Hf2GeSiO8 [I-4] | DFT-PBEsol | volume: 10 A^3/atom
FeCoPdCu [Pmmm] | DFT-PBE | magnetic moment: 1.2 Bohr magnetons per atom
InBiPBr, sheet, +2% biaxial strain in its plane | MS2 (remark: without LO-TO splitting) | highest phonon wavenumber at q = 0 (without LO–TO splitting): 245 cm⁻¹
ordered Sc0.8In0.2N [R-3m, no. 166] | PET-OMAD-S (machine-learned potential) | E_form: -1.6 eV/atom
MgAl2S2Se2 [R-3m], -1.6% biaxial strain in the (0001) plane | MACE-MPA-0+D3(BJ) (machine-learned potential) | volume: 22 A^3/atom
Hf3ZrO8 [P-42m], -1.2% biaxial strain in the (001) plane | DFT-PBEsol | strain along the (001) plane normal: 0.552 %
V6GaSi [Pm-3, no. 200] | AM05 | magnetic moment: 0.2 Bohr magnetons per atom
GaSbSe3, isolated sheet | DFT-PBE (remark: doubtful) | ionization potential (IP): 5.5 eV
Cr2PI [Pmn21, no. 31], under uniaxial strain of +1% in the [001] direction | DFT (LDA) | magnetic moment: 0.0 Bohr magnetons per atom
HfZr4NbN6 [Cm, no. 8], -3% equibiaxial strain in (001) | DFT-PBEsol | density of electronic states g(E) within roughly 0.4 eV on either side of the Fermi level: 0.316 states/eV per atom | strain energy: 42.74 meV per atom | mean biaxial stress (tension positive): -20.73 GPa
SnHfSiO6 [P2221, no. 17], P2221-ordered, unlike-pair fraction 100% | DFT-PBE | ρ_calc: 3.807 g cm⁻³ | avg. NN distance rNN: 1.769 angstrom | a: 5.961 angstrom | unit cell dimension b: 6.359 angstrom | cell length c: 9.696 angstrom
In3GaSe3S, sheet, +2.4% biaxial strain in its plane | HSE06@PBE | ionization potential (IP): 6.4 eV
Sc3GaAl2N6 [Amm2, no. 38], -2.4% equibiaxial strain in (100) | DFT-PBEsol | volume: 11 A^3/atom
MgCo6P4 [P-6m2, no. 187], fixed MgRh6P4 cell | DFT-r2SCAN | density of electronic states g(E) within roughly 0.4 eV on either side of the Fermi level: 0.599 states/eV per atom | electron spin polarization in an energy window around EF: -4.57 % | maximum atom-resolved spin moment: 0.936 μ_B
ZrNb7 [P2/m, no. 10] | DFT-PBEsol | a: 2.890 angstrom | unit cell dimension b: 9.236 angstrom | cell length c: 5.451 angstrom | ρ_calc: 8.588 g cm⁻³ | avg. NN distance rNN: 2.796 angstrom | lattice parameter β (conventional cell): 99.80 degrees
NbSn2SSe5, sheet, +1% biaxial strain in its plane | DFT-PBE | avg. NN distance rNN: 2.615 angstrom | geometric thickness (center to center of the outermost atoms): 3.353 angstrom | minimum first-shell coordination distance d_min of S: 2.609 angstrom | longest S bond length in the first coordination shell: 2.647 angstrom
PdNi3 [Pmmm, no. 47] | DFT (LDA) | density of electronic states g(E) within roughly 0.2 eV on either side of the Fermi level: 1.684 states/eV per atom | average electron speed at the Fermi level: 2.161 10⁵ m/s | electron spin polarization in an energy window around EF: -74.65 % | maximum atom-resolved spin moment: 0.663 μ_B
SnWTe8 [P422, no. 89] | DFT-PBE | min. optical phonon freq. at Γ (imag. as negative): 18.82 cm⁻¹
selenium (Se) [P3121, no. 152], under uniaxial strain of +2% in the [11-20] direction | PBE+D3(BJ) | volume: 25 A^3/atom [experimental value: unstrained Se (P3121): volume 27.26 Å³/atom (diffraction)]
CdZn2O3 [P63mc, no. 186], under uniaxial strain of +0.8% in the [0001] direction | DFT-PBEsol | volume: 13 A^3/atom
HfWO5 [Pmn21, no. 31] | DFT-PBE | calculated VBM–CBM gap: 1.0 eV
Ti2HfCN2 [P3m1, no. 156], under uniaxial strain of +3% in the [0001] direction | PBE+SOC | density of electronic states g(E) within roughly 0.4 eV on either side of the Fermi level: 0.353 states/eV per atom
PbSnS2 [P4/mmm] | PW91 | volume: 26 A^3/atom
ordered CuMnAs0.5Sb0.5 [P4mm, no. 99], under uniaxial strain of +1.2% in the [001] direction | MACE-MPA-0 (machine-learned potential) (remark: not the ground state) | volume: 16 A^3/atom
V5B2Si [I4/mcm], +1% uniaxial strain along [001] | MACE-MPA-0 (machine-learned potential) | strain energy: 1.134 meV per atom | uniaxial stress (tension positive): 3.175 GPa
B6N5Sb [Cm] | PBE+D3(BJ) | avg. NN distance at the Sb site (3 neighbors): 2.449 angstrom
YTaP2Cl2 [P-6m2, no. 187] | r2SCAN+D3(BJ) | ρ_calc: 5.402 g cm⁻³ | avg. NN distance rNN: 2.674 angstrom | a: 3.225 angstrom | cell length c: 13.74 angstrom | avg. NN distance at the Y site (6 neighbors): 2.804 angstrom
Bi4PO4Cl [C2/m, no. 12], -3% equibiaxial strain in (001) | HSE06@PBE | calculated smallest direct gap: 0.815 eV
hexagonal gadolinium(III) chloride, under uniaxial strain of +2% in the [0001] direction | DFT-PBEsol | maximum atom-resolved spin moment: 6.792 μ_B | strain energy: 1.089 meV per atom | uniaxial stress (tension positive): 0.749 GPa
Bi4O4Cl3Br [Amm2] | SevenNet-0+D3(BJ) (machine-learned potential) | min. optical phonon freq. at Γ (imag. as negative): 58.79 cm⁻¹
vacancy-ordered double perovskite potassium hexabromostannate [Fm-3m, no. 225] | PET-MAD-S 1.6 (machine-learned potential) | min. optical phonon freq. at Γ (imag. as negative): -30.92 cm⁻¹
LiCuH2 [P4/mmm, no. 123] | MACE-MPA-0 (machine-learned potential) | E_form: -0.1 eV/atom